Simulation summary

Crystal & Space group & expt. & Theory & Remark & Result \\
\hline
monoclinic calcium yttrium silver sulfide CaYAgS$_{3}$ & C2/m & - & HSE & - & theoretical minimum direct band gap 1.63 eV; theoretical SOC-corrected band gap 1.58 eV \\
monoclinic thallium vanadium bromide Tl$_{3}$VBr$_{7}$ & C2 & - & HSE & - & theoretical minimum direct band gap 0.71 eV \\
orthorhombic lithium manganese iodide Li$_{5}$MnI$_{8}$ & Cmmm & - & HSE & - & theoretical minimum direct band gap 0.42 eV \\
orthorhombic uranium plutonium sulfide UPu$_{2}$S$_{6}$ & Immm & - & HSE & - & theoretical minimum direct band gap 0.50 eV \\
tetragonal SrTe$_{3}$O$_{8}$ & P4$_{2}$/m & - & HSE & - & theoretical minimum direct band gap 3.76 eV; theoretical SOC-corrected band gap 3.68 eV; theoretical smallest direct gap including spin–orbit coupling (SOC) 3.72 eV \\
cubic potassium tin phosphide K$_{8}$SnP$_{4}$ & Fd$\bar{3}$m & - & r2SCAN+rVV10 & - & theoretical minimum direct band gap 0.46 eV; theoretical SOC-corrected band gap 0.45 eV \\
triclinic C$_{11}$H$_{15}$NO$_{7}$S$_{2}$V & P$\bar{1}$ & - & HSE & - & theoretical minimum direct band gap 3.61 eV \\
KLiZnS2 & I-4m2 & - & r²SCAN & - & theoretical minimum direct band gap 3.15 eV \\
trigonal cesium indium thorium chloride CsInThCl$_{6}$ & P$\bar{3}$1c & - & HSE & - & theoretical minimum direct band gap 4.94 eV; theoretical SOC-corrected band gap 4.89 eV; theoretical smallest direct gap including spin–orbit coupling (SOC) 4.89 eV \\
trigonal silver cobalt iridium fluoride AgCoIrF$_{6}$ & P$\bar{3}$1c & - & HSE & - & theoretical minimum direct band gap 3.82 eV; theoretical SOC-corrected band gap 3.50 eV \\
hexagonal strontium niobium oxide SrNb$_{4}$O$_{11}$ & P6$_{3}$22 & - & HSE & - & theoretical minimum direct band gap 4.33 eV; theoretical SOC-corrected band gap 4.15 eV \\
monoclinic calcium cerium silver bromide CaCeAg$_{2}$Br$_{8}$ & P2/m & - & HSE & - & theoretical minimum direct band gap 1.16 eV; theoretical SOC-corrected band gap 1.04 eV; theoretical smallest direct gap including spin–orbit coupling (SOC) 1.04 eV \\
tetragonal francium magnesium fluoride Fr$_{2}$MgF$_{4}$ & I4/mmm & - & HSE & - & theoretical minimum direct band gap 7.59 eV; theoretical SOC-corrected band gap 7.08 eV; theoretical smallest direct gap including spin–orbit coupling (SOC) 7.08 eV \\
tetragonal RaGdCuO$_{5}$B & P4bm & - & HSE & - & theoretical minimum direct band gap 3.55 eV; theoretical SOC-corrected band gap 2.79 eV \\
rhombohedral TiAg$_{2}$I$_{6}$O$_{18}$ & R$\bar{3}$ & - & HSE & - & theoretical minimum direct band gap 3.93 eV; theoretical SOC-corrected band gap 3.73 eV; theoretical smallest direct gap including spin–orbit coupling (SOC) 3.80 eV \\
monoclinic TbTlP$_{2}$Se$_{6}$ & P2$_{1}$ & - & r2SCAN+rVV10 & 4f levels left out & theoretical minimum direct band gap 1.86 eV; theoretical SOC-corrected band gap 1.64 eV; theoretical smallest direct gap including spin–orbit coupling (SOC) 1.84 eV \\
CdTeO4 & P2/c & - & r²SCAN & - & theoretical minimum direct band gap 1.66 eV; theoretical SOC-corrected band gap 1.29 eV \\
hexagonal ZnTe (zinc telluride) & P6$_{4}$22 & ZnTe (F-43m): band gap = 2.26 eV (298 K), band gap = 2.39 eV (2 K) & HSE & - & theoretical minimum direct band gap 1.44 eV; theoretical SOC-corrected band gap 1.27 eV; theoretical smallest direct gap including spin–orbit coupling (SOC) 1.30 eV \\
monoclinic thallium calcium iron chloride TlCaFeCl$_{5}$ & C2/c & - & HSE & - & theoretical minimum direct band gap 3.74 eV; theoretical SOC-corrected band gap 3.67 eV \\
Hg2Zn2O2(SO4)2·H2O & Pbcm & - & HSE & - & theoretical minimum direct band gap 4.11 eV; theoretical SOC-corrected band gap 3.92 eV; theoretical smallest direct gap including spin–orbit coupling (SOC) 4.08 eV \\
SrGeTeO6 & P312 & - & GW (G0W0 from r2SCAN) & - & theoretical minimum direct band gap 6.32 eV; quasiparticle renormalization factor Z at the VBM 0.78; spectral weight of the quasiparticle peak at the CBM 0.84; theoretical SOC-corrected band gap 6.12 eV; theoretical smallest direct gap including spin–orbit coupling (SOC) 6.31 eV \\
orthorhombic rubidium platinum telluride Rb$_{2}$Pt$_{3}$Te$_{4}$ & Fmmm & - & HSE & - & theoretical minimum direct band gap 1.63 eV; theoretical SOC-corrected band gap 1.34 eV; theoretical smallest direct gap including spin–orbit coupling (SOC) 1.60 eV \\
monoclinic ZnSiP & Cm & - & HSE & - & theoretical minimum direct band gap 0.66 eV; theoretical SOC-corrected band gap 0.17 eV; theoretical smallest direct gap including spin–orbit coupling (SOC) 0.66 eV \\
monoclinic Cs$_{2}$ZnZr$_{2}$F$_{12}$·6H$_{2}$O & P2$_{1}$/c & - & HSE & - & theoretical minimum direct band gap 7.68 eV; theoretical SOC-corrected band gap 7.67 eV \\
orthorhombic calcium nickel plutonium sulfide CaNiPuS$_{3}$ & Cmcm & - & HSE & - & theoretical minimum direct band gap 1.26 eV \\
monoclinic DyTmO$_{4}$H$_{2}$ & Pm & - & HSE & 4f levels left out & theoretical minimum direct band gap 5.76 eV \\
monoclinic C$_{24}$H$_{12}$Cl$_{4}$O$_{8}$S$_{8}$ & C2/m & - & HSE & - & theoretical minimum direct band gap 0.84 eV; theoretical SOC-corrected band gap 0.80 eV \\
monoclinic potassium tin antimonide K$_{3}$SnSb$_{3}$ & Cm & - & HSE & - & theoretical minimum direct band gap 0.19 eV; theoretical SOC-corrected band gap 0.12 eV; theoretical smallest direct gap including spin–orbit coupling (SOC) 0.14 eV \\
monoclinic manganese tin fluoride MnSn$_{2}$F$_{6}$ & C2/c & - & HSE & - & theoretical minimum direct band gap 4.71 eV; theoretical SOC-corrected band gap 4.58 eV \\
triclinic potassium indium titanium bromide K$_{2}$InTiBr$_{6}$ & P$\bar{1}$ & - & HSE & - & theoretical minimum direct band gap 2.36 eV \\
wolframite-type MgWO4 & P2/c & band gap = 4.06 eV (wolframite, monoclinic), band gap = 4.06 eV (wolframite, direct, optical absorption) & GW (G0W0 from r2SCAN) & - & theoretical minimum direct band gap 5.44 eV; quasiparticle renormalization factor Z at the VBM 0.76; spectral weight of the quasiparticle peak at the CBM 0.80; theoretical SOC-corrected band gap 5.39 eV; theoretical smallest direct gap including spin–orbit coupling (SOC) 5.42 eV \\
NaPbPdF6 & P42nm & - & r²SCAN & - & theoretical minimum direct band gap 0.94 eV; theoretical SOC-corrected band gap 0.80 eV \\